Simulation summary

formula; symmetry; system; functional; remark; result; measured
beta-germanium(IV) nitride; P6₃/m; -; GGA-PBEsol; -; "calculated largest spacing between adjacent energy levels near the Fermi level 2.088 eV; calculated HOMO-LUMO gap 2.088 eV"; -
orthorhombic ordered Ge₀.₂Si₀.₈O₂; F222; neutral oxygen vacancy (site 3 of 3), 30-site supercell; r2SCAN+rVV10; -; "calculated largest spacing between adjacent energy levels near the Fermi level 5.344 eV; calculated HOMO-LUMO gap 5.344 eV"; -
monoclinic calcium metavanadate (CaV₂O₆); C2/m; -; DD-r2SCANH; -; "calculated largest spacing between adjacent energy levels near the Fermi level 5.730 eV; calculated HOMO-LUMO gap 5.730 eV"; -
trigonal Cs1 P2 Rb1 Zn2; P3̄m1; potassium atom occupying a cesium lattice site, 1/4 substitution; DD-r2SCANH; -; "calculated largest spacing between adjacent energy levels near the Fermi level 1.369 eV; calculated HOMO-LUMO gap 1.369 eV"; -
hexagonal La2 Lu1 O6 Sc1; P6̄m2; titanium atom occupying a lutetium lattice site, 1/4 substitution; HSE; -; "calculated largest spacing between adjacent energy levels near the Fermi level 3.267 eV; calculated HOMO-LUMO gap 1.298 eV; net magnetic moment of the simulation cell (spin only) 1 μB; largest atomic spin magnetic moment 0.065 μB"; -
trigonal ordered Ga₀.₈₇₅Al₀.₁₂₅As; P3m1; iron atom occupying a gallium lattice site (site 2 of 7), 1/21 substitution; DD-PBE0; doubtful: the moment doesn't fit the electron count, so bands are partly filled on this k-mesh; "calculated largest spacing between adjacent energy levels near the Fermi level 0.216 eV; calculated HOMO-LUMO gap 0.000 eV; net magnetic moment of the simulation cell (spin only) 3.541 μB; largest atomic spin magnetic moment 3.195 μB"; -
orthorhombic O3 Sn2 Zn1; Pmn2₁; neutral oxygen vacancy (next to 2 Sn and 1 Zn), 24-site supercell; r2SCAN+rVV10; -; "calculated largest spacing between adjacent energy levels near the Fermi level 1.043 eV; calculated HOMO-LUMO gap 1.043 eV"; -
monoclinic Cd1 O6 Sn3 Zn2; Pm; sulfur atom occupying an oxygen lattice site (site 3 of 6), 1/12 substitution; GW (G0W0 from r2SCAN); -; "calculated largest spacing between adjacent energy levels near the Fermi level 0.959 eV; calculated HOMO-LUMO gap 0.959 eV"; -
Bi2 In2 Sb2 Te9; -; magnesium atom occupying a bismuth lattice site in a sheet, 1/4 substitution; HSE; -; "calculated largest spacing between adjacent energy levels near the Fermi level 0.631 eV; calculated HOMO-LUMO gap 0.000 eV"; -
rock-salt indium(III) nitride; Fm3̄m; gallium atom occupying an indium lattice site, 1/16 substitution; r2SCAN+rVV10; -; "calculated largest spacing between adjacent energy levels near the Fermi level 0.388 eV; calculated HOMO-LUMO gap 0.388 eV"; undoped InN (P63mc): band gap = 0.68 eV (300 K, direct)
cubic Ba2 O6 Ti1 Zr1; Fm3̄m; vanadium atom occupying a titanium lattice site, 1/4 substitution; HSE; doubtful; calculated largest spacing between adjacent energy levels near the Fermi level 2.066 eV; undoped Ba2 O6 Ti1 Zr1 (alloy, Pm-3m): band gap = 3.3 eV (diffuse reflectance)
monoclinic O6 Sn5; P2₁/c; thallium atom occupying a tin lattice site (site 1 of 3), 10% Tl-doped; r2SCAN+rVV10; -; "calculated largest spacing between adjacent energy levels near the Fermi level 1.022 eV; calculated HOMO-LUMO gap 0.000 eV"; -
Ga3NP2; Imm2; Sb substituting for P, 1 in 10; DD-RSH-CAM; -; "calculated largest spacing between adjacent energy levels near the Fermi level 0.794 eV; calculated HOMO-LUMO gap 0.794 eV"; -
chalcopyrite zinc silicon phosphide; -; platinum atom occupying a silicon lattice site, 1/10 substitution; HSE; -; "calculated largest spacing between adjacent energy levels near the Fermi level 0.875 eV; calculated HOMO-LUMO gap 0.534 eV"; undoped ZnSiP2 (chalcopyrite, I-42d): band gap = 2.07 eV (pseudodirect)
Cu2SnSSe2; Cm; As substituting for S, 1 in 6; HSE; -; "calculated largest spacing between adjacent energy levels near the Fermi level 0.280 eV; calculated HOMO-LUMO gap 0.000 eV"; -
rhombohedral Al1 Fe1 La2 O6; R3̄; -; HSE; not the ground state; "calculated largest spacing between adjacent energy levels near the Fermi level 3.621 eV; calculated HOMO-LUMO gap 3.621 eV; largest atomic spin magnetic moment 4.197 μB"; -
InGa3AlSb5; P1; neutral Al-on-Ga antisite (site 1 of 3), 30-atom cell; B1WC; -; "calculated largest spacing between adjacent energy levels near the Fermi level 1.043 eV; calculated HOMO-LUMO gap 1.043 eV"; -
Hf1 Pt2 S3 Se3; -; tellurium atom occupying a sulfur lattice site (site 2 of 3) in a sheet, 1/9 substitution; HSE12s; -; "calculated largest spacing between adjacent energy levels near the Fermi level 1.654 eV; calculated HOMO-LUMO gap 1.654 eV"; -
monoclinic Al2 Ga6 N1 P7; Pm; neutral interstitial hydrogen, 32-site supercell; DD-r2SCANH; doubtful: a hybrid seldom loses a moment, so this one has probably kept a false state from its start; "calculated largest spacing between adjacent energy levels near the Fermi level 1.196 eV; calculated HOMO-LUMO gap 0.000 eV; net magnetic moment of the simulation cell (spin only) 0.000 μB; largest atomic spin magnetic moment 0.000 μB"; -
tetragonal Al1 In5 Sb6; P4̄m2; -; HSE; -; "calculated largest spacing between adjacent energy levels near the Fermi level 0.567 eV; calculated HOMO-LUMO gap 0.567 eV"; -
triclinic La2 N6 P2 Sr1; P1̄; -; r2SCAN+D4; -; "calculated largest spacing between adjacent energy levels near the Fermi level 2.642 eV; calculated HOMO-LUMO gap 2.642 eV"; -
rhombohedral Ba2 La1 O6 Ta1; R3̄; -; mBEEF; -; "calculated largest spacing between adjacent energy levels near the Fermi level 4.204 eV; calculated HOMO-LUMO gap 4.204 eV"; -
tetragonal Ag1 Al3 As2 Te2; P4̄m2; selenium atom occupying a tellurium lattice site, 1/8 substitution; GW (G0W0 from HSE06); -; "calculated largest spacing between adjacent energy levels near the Fermi level 1.645 eV; calculated HOMO-LUMO gap 1.645 eV"; -
Li4Ca3Si2N6; C2/m; neutral Si-on-Li antisite, 30-atom cell; GAM; -; "calculated largest spacing between adjacent energy levels near the Fermi level 1.391 eV; calculated HOMO-LUMO gap 0.000 eV"; -
ilmenite nickel titanium oxide; -; silicon atom occupying a nickel lattice site, 1/8 substitution; HSE; not the ground state; "calculated largest spacing between adjacent energy levels near the Fermi level 3.116 eV; calculated HOMO-LUMO gap 0.000 eV; net magnetic moment of the simulation cell (spin only) 12 μB; largest atomic spin magnetic moment 1.687 μB"; -
ZnAl2Se4; I41/amd; Sn substituting for Al, 1 in 8; LDA; -; "calculated largest spacing between adjacent energy levels near the Fermi level 0.410 eV; calculated HOMO-LUMO gap 0.000 eV"; undoped ZnAl2Se4 (I-4): band gap = 3.52 eV (13 K, optical energy gap)
Ga2S3; I41md; Ge substituting for Ga, 25% Ge; r²SCAN; -; "calculated largest spacing between adjacent energy levels near the Fermi level 1.041 eV; calculated HOMO-LUMO gap 0.000 eV"; undoped Ga2S3 (Cc): band gap = 2.8 eV
monoclinic I3 Nb1 Se1; C2/c; sulfur atom occupying a selenium lattice site, 1/8 substitution; HSE06+D3; -; "calculated largest spacing between adjacent energy levels near the Fermi level 1.586 eV; calculated HOMO-LUMO gap 1.586 eV"; -
InGa7Se6S2; P3m1; -; LDA; -; "calculated largest spacing between adjacent energy levels near the Fermi level 0.696 eV; calculated HOMO-LUMO gap 0.696 eV"; -
KSO4; P-1; -; M11; -; "calculated largest spacing between adjacent energy levels near the Fermi level 12.20 eV; calculated HOMO-LUMO gap 12.20 eV"; -
tetragonal Fr1 Li1 Po2 Zn1; I4̄m2; antimony atom occupying a polonium lattice site, 1/10 substitution; HSE; -; "calculated largest spacing between adjacent energy levels near the Fermi level 0.706 eV; calculated HOMO-LUMO gap 0.706 eV; net magnetic moment of the simulation cell (spin only) 1 μB; largest atomic spin magnetic moment 0.334 μB"; -
γ-gallium(II) selenide; -; molybdenum atom occupying a selenium lattice site (site 2 of 2), 1/14 substitution; LDA; doubtful: the moment doesn't fit the electron count, so bands are partly filled on this k-mesh; "calculated largest spacing between adjacent energy levels near the Fermi level 0.293 eV; calculated HOMO-LUMO gap 0.000 eV"; undoped GaSe (R3m): band gap = 2.0 eV